Simulation summary

Task: estimate the r²SCAN+D3(BJ) result for LiSbSe₂ in R3̄m, no. 166.
Answer: ΔE_f -0.73 eV atom⁻¹

Task: estimate the MACE-MPA-0 (machine-learned potential) result for ordered Mg₀.₂₅Cd₀.₁₂₅Zn₀.₆₂₅O in Cm, no. 8.
Answer: lowest optical phonon frequency at Γ (imaginary shown as negative) 53.90 cm^-1

Task: estimate the DFT (PBEsol) result for TaMoN₂ in Imm2, no. 44 (uniaxially strained by +2.4% along [010]).
Answer: longest Ta bond length in the first coordination shell 2.220 angstrom and mean transverse normal strain -0.582 %

Task: estimate the DFT-LDA result for an atomically thin sheet of ordered Mo₀.₇₅W₀.₂₅S₂ (biaxial in-plane strain ε = +0.8%).
Answer: electron affinity χ 4.39 eV

Q: What does PET-OMat-S (machine-learned potential) give for CoCuAl4 in P4/mmm (at 2.5 GPa)?
A: The atomic volume is 15.2 Å3/atom.

Task: estimate the SevenNet-l3i5 (machine-learned potential) result for HfZr₂TaMo₂ in Imm2, no. 44 (remark: without LO-TO splitting).
Answer: highest optical phonon frequency at Γ 305 cm^-1

Q: What does rigid-ion Morse (force field) give for SnSi2O6 in C2 (remark: without LO-TO splitting)?
A: The highest optical phonon frequency at Γ is 1009 cm^-1.

Task: estimate the optB88-vdW result for ordered PtS₀.₅Se₀.₅Te in Pm, no. 6 (+2% (001) biaxial strain).
Answer: density of states within about 0.2 eV of the Fermi energy 0.280 states/eV per atom, E(ε) − E(0) 5.236 meV per atom and average in-plane stress (σ_xx + σ_yy)/2 (tensile > 0) 1.781 GPa

Task: estimate the DFT (PBE) result for a sheet of ScBiSb2Se2Te4 (-1.5% uniaxial strain along a shortest lattice vector) (remark: doubtful).
Answer: ionization potential 5.37 eV

Q: What does CHGNet 0.3.0 (machine-learned potential) give for CsKRuF₆ in F4̄3m, no. 216 (remark: without LO-TO splitting)?
A: The highest optical phonon frequency at Γ is 524 cm^-1.

Q: What does rSCAN give for NaPSeTe in P3m1 (at 4.5 GPa)?
A: The atomic volume is 28.0 Å3/atom.

Task: estimate the PBE0 result for wurtzite AlSb in P63mc (+0.75% biaxial strain in the (0001) plane).
Answer: calculated E_gap 2.13 eV
As measured, unstrained AlSb (F-43m) has a band gap of 1.6 eV.

Task: estimate the mBJ result for MgZnGe2O6 in R3 (-1.2% uniaxial strain along [11-20]).
Answer: electron effective mass m* 0.38 m0

Task: estimate the GW (G0W0@PBE) result for TlSbO₂ in P4mm, no. 99.
Answer: calculated E_g^dir 2.111 eV

Task: estimate the DFT (PBEsol) result for a sheet of H2FeO2 (-1% biaxial strain in its plane).
Answer: lowest optical phonon frequency at Γ (imaginary shown as negative) 234.4 cm^-1

Q: What does DFT (PBEsol) give for MnCo₃ in P4/mmm, no. 123 (+1% (001) biaxial strain)?
A: The calculated E_gap is 0.00 eV.